Calculated properties

formula & symmetry & case & theory & remark & result & measured \\
\hline
tetragonal Cu$_{3}$AsS$_{4}$ & - & - & r²SCAN+rVV10 & - & density of states within about 0.4 eV of the Fermi energy 0.168 states/eV per atom & - \\
mercury zinc telluride HgZn$_{2}$Te$_{3}$ & Pm & $\mathrm{Te_{i}}^{×}$, 24-atom cell, from the pure elements & r²SCAN+D3(BJ)-ATM+SOC & - & defect formation energy 2.47 eV & - \\
Sr3Rh2Cu & R-3c & - & r²SCAN+SOC & - & density of states within about 0.4 eV of the Fermi energy 0.578 states/eV per atom & - \\
Sn3GeSi9C & Cm & - & BEEF-vdW & doubtful: it includes the strain energy of another functional's geometry & formation energy referenced to the Cm phases of Ge$_{4}$Si$_{9}$C and Sn$_{4}$Si$_{9}$C 5.794 meV per atom & - \\
TiMo$_{3}$ intermetallic & P2$_{1}$/m & (010)-oriented surface, 4.4 Å film & vdW-DF2 & - & density of states within about 0.2 eV of the Fermi energy 1.485 states/eV per atom & - \\
zinc vanadium oxide Zn$_{2}$V$_{3}$O$_{8}$ & C2/m & $\mathrm{Sb_{V}}$ (site 1 of 2), 1 in 6 & PBEsol & - & density of states within about 0.4 eV of the Fermi energy 0.315 states/eV per atom; degree of spin polarisation around E$_{F}$ 38.08 %; M$_{tot}$ per cell 1.979 μB; max. atomic spin moment m$_{s}$ 1.053 μB & - \\
palladium silver telluride Pd$_{5}$Ag$_{2}$Te & I4mm & $\mathrm{V_{Ag}}^{×}$, 32-atom cell & HSE06 & - & density of states within about 0.4 eV of the Fermi energy 0.314 states/eV per atom & - \\
Sc4RuZnGa2 & R-3m & - & PBEsol+DMFT & - & largest persistent d-electron local moment in the paramagnet 0.042 μB; largest unscreened (instantaneous) d-shell local moment 1.474 μB; quasi-particle mass in units of the bare band mass 1.021 & - \\
lanthanum tin lead oxide La$_{2}$SnPbO$_{2}$ & P4mm & - & r²SCAN+rVV10 & - & formation energy referenced to the P4/nmm phases of LaSnO and LaPbO 2.901 meV per atom & - \\
Co$_{2}$Pt$_{6}$Ni intermetallic & Fmmm & - & PBEsol+DMFT & - & largest persistent d-electron local moment in the paramagnet 1.520 μB; largest unscreened (instantaneous) d-shell local moment 1.896 μB & - \\
potassium uranium fluoride KUF$_{6}$ & R$\bar{3}$ & (11$\bar{2}$0)-oriented surface, 7.7 Å film & PBEsol & - & net magnetization 0.12 μB per atom & - \\
Ga$_{2}$BAs$_{3}$ & I$\bar{4}$m2 & (100)-oriented surface, 9.4 Å film & r²SCAN+D3(BJ) & - & γ$_{surf}$ 0.90 J/m² & - \\
cadmium mercury telluride CdHg$_{2}$Te$_{3}$ & Cmc2$_{1}$ & - & PET-OMAD-S (machine-learned potential) & - & bulk modulus K 39 GPa & - \\
IrCo$_{4}$Pt intermetallic & P$\bar{3}$m1 & - & HSE06 & doubtful: it includes the strain energy of another functional's geometry & ΔE$_{f}$ -0.11 eV per atom & - \\
lanthanum rhodium silicide LaRhSi & P2$_{1}$3 & (001)-oriented surface, 6.3 Å film & r2SCAN & - & work function Φ 3.31 eV & - \\
bismuth sesquioxide (Bi$_{2}$O$_{3}$) & Pbcn & (010)-oriented surface, 5.2 Å film & r²SCAN+D4 & - & theoretical bandgap energy 3.42 eV & bulk Bi2O3 (P21/c): band gap = 2.8 eV (approximate) \\
In$_{3}$As$_{2}$Sb & P6$_{3}$mc & $\mathrm{V_{Sb}}^{×}$, 36-atom cell, from the pure elements & r2SCAN & - & defect formation energy 2.12 eV & - \\
BaPd$_{2}$Ga intermetallic & Pmmn & (100)-oriented surface, 8.7 Å film & HSE06 & - & work function Φ 2.96 eV & - \\
In7P2As3Sb2 & Cm & Si substituting for In (site 1 of 7), 1 in 21 & r2SCAN & - & lattice constant a 7.572 Å; length of lattice vector b 4.374 Å; c-axis length 24.91 Å; average of the 4 shortest interatomic distances from the doping site 2.538 Å; change in average atomic volume -0.799 % & - \\
Ni9Hf4Ti5 & P31m & - & WC & - & net magnetization 0.09 μB per atom & - \\
ordered Hf$_{0.5}$Zr$_{0.5}$N & P$\bar{6}$m2 & $\mathrm{Ta_{Zr}}$, 1 in 9 & MACE-MPA-0 (machine-learned potential) & - & substitutional energy 1.29 eV & - \\
WIr$_{2}$Pd intermetallic & P$\bar{6}$m2 & under +0.75% of biaxial strain in the (0001) plane & BLYP & - & density of states within about 0.4 eV of the Fermi energy 0.736 states/eV per atom & - \\
barium copper arsenide BaCuAs & I4$_{1}$md & - & PET-OMat-S+D3(BJ) (machine-learned potential) & - & elastic stiffness coefficient c$_{44}$ 33.00 GPa; Poisson's ratio from the Hill-averaged bulk and shear moduli 0.250; longitudinal sound speed in the polycrystalline material 3.982 km/s; shear sound speed (polycrystalline) 2.300 km/s; Debye temperature from elastic wave velocities 262.3 K & - \\
Pt$_{4}$Ni$_{3}$Ga intermetallic & I4/mmm & (100)-oriented surface, 7.7 Å film & PBEsol & - & net magnetization 0.27 μB per atom & - \\
Mg3La4Sc & - & (110) film, about 11 Å thick, with Y for the outermost La & rVV10 & - & density of states within about 0.2 eV of the Fermi energy 1.457 states/eV per atom & - \\
BaCaAg2SeTeF2 & Imm2 & - & HSE12 & - & theoretical bandgap energy 2.09 eV & - \\
Ca2Sc2Sb2P & I4/mmm & (100) surface, 12.1 Å film & r²SCAN+SOC & - & work function Φ 3.25 eV & - \\
tin germanide SnGe$_{11}$ & R3 & $\mathrm{Ge_{Sn}}^{×}$, 48-atom cell & HSE03 & - & density of states within about 0.4 eV of the Fermi energy 0.024 states/eV per atom & - \\
barium iridium germanide BaIrGe$_{3}$ & I4mm & $\mathrm{Pb_{Ge}}$ (4-fold site), 1 in 15 & optB88-vdW & - & substitutional energy 0.74 eV & - \\
Nb$_{2}$Zr$_{4}$Hf$_{2}$CN$_{7}$ & Cm & far pair & HSE06 & doubtful: it includes the strain energy of another functional's geometry & defect–defect interaction energy (negative if attractive) -0.038 eV & - \\
ordered Ga$_{0.7}$Al$_{0.3}$ & C2/m & (100)-oriented surface, 7.4 Å film & HSE06 & doubtful: it includes the strain energy of another functional's geometry & γ$_{surf}$ 0.71 J/m² & - \\
1T-titanium(IV) selenide & - & - & r²SCAN+D3(BJ) & - & volume per atom 21.8 Å³/atom & volume = 21.60 Å³/atom (diffraction) \\